Computed values

At the optB86b-vdW level, ClSiTh (P-3m1) shows a total magnetic moment per atom of 0.0 μB per atom.

At the PBE level, La2PdTe3 (R3m) (no spin) shows a heat of formation of -1.3 eV atom⁻¹.

At the r²SCAN level, As4Ba2Mn3 (Imm2) shows a ρ of 5.59 g cm⁻³, an E_hull (compound itself excluded from the hull) of 9 meV/atom and an E_coh per atom of 3.78 eV atom⁻¹.

At the r²SCAN level, F6K3Y (P21/c) shows a calculated electronic band gap of 7.4 eV.

According to DD-r2SCANH with spin-orbit coupling, O3SiZn ilmenite has a DD-r²SCANH direct–fundamental gap difference Eg,dir − Eg of 0.21 eV.

According to r²SCAN, Ni2BeSi2 (P-3m1) has a ρ of 5.41 g cm⁻³, an E_coh per atom of 4.96 eV atom⁻¹ and a density of states at the Fermi level of 0.21 per eV per atom.

According to r2SCANh, AgCsF6Mn (Imma) has an atomic volume of 17 Å³/atom.

At the PBE level, Rh5SnTa2 (P4/mmm) shows a heat of formation of -0.4 eV atom⁻¹.

Experimentally, AsCrNi (P-62m) has a volume of 13.09 Å³/atom (diffraction). At the PBE level, AsCrNi (P-62m) shows an atomic volume of 13 Å³/atom.

According to PBEsol, CaF6Th (Cmmm) has a calculated electronic band gap of 6.4 eV.

At the PBE level, Cr2F5 (C2/c) shows a ρ of 3.46 g cm⁻³, an E_hull (compound itself excluded from the hull) of 54 meV/atom and an E_coh per atom of 4.47 eV atom⁻¹.

When Br2Sn (Pnma) is measured, the formation enthalpy is -264.8 kJ/mol (298 K). At the r2SCAN+rVV10 level, Br2Sn (Pmn21) shows a heat of formation of -0.8 eV atom⁻¹.